First-principles data

Calculations on PdAuGe2 (Pmn21) with PET-OMat-S (machine-learned potential) yield an arithmetic mean of the Voigt and Reuss shear moduli of 23.89 GPa, a Hill-averaged Young's modulus of 66.28 GPa, a Hill-averaged Poisson ratio of 0.387, a longitudinal sound speed in the polycrystalline material of 3.544 km s⁻¹, a polycrystalline shear wave velocity of 1.521 km s⁻¹ and a Debye characteristic temperature from elastic data of 195.1 K.
Calculations on TiSn3S8 (R-3m) with PET-OMat-S (machine-learned potential) yield an elastic stiffness coefficient c44 of 24.30 GPa, a Hill-averaged Poisson ratio of 0.224, a longitudinal sound speed in the polycrystalline material of 4.279 km s⁻¹, a polycrystalline shear wave velocity of 2.552 km s⁻¹ and a Debye characteristic temperature from elastic data of 293.9 K.
Experiment gives ZnO (P63mc) a highest zone-centre phonon of 552 cm⁻¹ (the silent B1 mode, at 10 K, by inelastic neutron scattering, on a single crystal). With GGA-PBE, we obtain for zinc-blende ZnO (remark: without LO-TO splitting) a highest phonon wavenumber at q = 0 (without LO–TO splitting) of 357 1/cm.
Calculations on TiNbN2 (No. 123) ((001) in-plane biaxial strain of -1.6%) with r²SCAN+rVV10 yield a near-Fermi-level density of states (DOS, window half-width ≈ 0.2 eV) of 0.431 states/eV per atom and an avg. Fermi velocity vF of 8.109 10⁵ m/s.
Calculations on Mg2SnHfO6 (R3) with GGA-PBE (remark: doubtful: it includes the strain energy of another functional's geometry) yield a formation enthalpy of -2.6 eV atom⁻¹.
With PBE+D3(BJ), we obtain for In2PBr (No. 160) an orientationally averaged effective hole mass (harmonic average) of 0.694 m₀.
Calculations on Sc2InN3 (No. 164) with HSE yield a theoretical Eg (direct) of 3.343 eV.
When AgZn (Pm-3m) is measured, a = 3.16 Å (β', B2, medium-temperature phase). With GGA-PBEsol, we obtain for β′-AgZn (Pm-3m) a mass per unit volume of 9.498 g cm⁻³, a mean nearest-neighbour (NN) spacing of 2.700 angstrom, a cell length a of 3.117 angstrom and an average distance from the Ag site to its 8 nearest neighbors of 2.700 angstrom.